Computed values

InSbSeTe₂, two-dimensional (2D) nanosheet, -1% equibiaxial in-plane strain | HSEsol | computed bandgap 1.02 eV
MgCd₅S₆ (space group P3m1) | HSE06@PBE | computed bandgap 2.32 eV
KLaBiTaO₆ (space group P4mm) | DFT-PBE | computed bandgap 1.70 eV
BiSbSe2Te (space group R3m) | GW (G0W0 from PBE) (remark: doubtful: the gap is so narrow that the bands may be crossed or inverted) | computed bandgap 0.11 eV [measured: BiSbSe2Te (alloy, R-3m): band gap = 0.16 eV (300 K, onset of infrared transmittance)]
In₂GaAlO₆ (space group R3) | HSE06@PBE | computed bandgap 3.68 eV
KLaHf₂O₆ (space group Amm2) | HSE06@PBE | computed bandgap 5.57 eV
ZrSi₂O₆ (space group C222) | HSE06@PBE | computed bandgap 6.78 eV
SnGe₉ (space group Imm2) | AM05 | computed bandgap 0.00 eV [measured: Ge0.9Sn0.1 (alloy, Fd-3m): smallest direct gap = 0.53 eV (film, 59 nm, 82 K, photovoltage spectroscopy)]
Ba₂ZrTiO₆ (space group P4/mmm) | PBE0 | computed bandgap 4.55 eV [measured: Ba2ZrTiO6 (alloy, Pm-3m): band gap = 3.3 eV (diffuse reflectance)]
MgLi2 (space group Fd-3m) | DFT (r2SCAN) | computed bandgap 0.00 eV
Ga₄Se₃S (space group P3m1) | PBE+D3 | computed bandgap 0.93 eV
InBNSb (space group Cm) | vdW-DF-cx | computed bandgap 0.00 eV